Computed values

| Formula | Symmetry | Case | measured | Method | Calculated bandgap [eV] |
|---|---|---|---|---|---|
| cubic ZnO2 | - | +3% biaxial strain in the (001) plane, other dimensions held | ZnO2 (Pa-3): band gap 4.5 eV (nanostructure, optical measurement) | hybrid DFT (HSE06) | 4.19 |
| Au2InGaS4 | I-4 | - | - | HLE17 | 0.55 |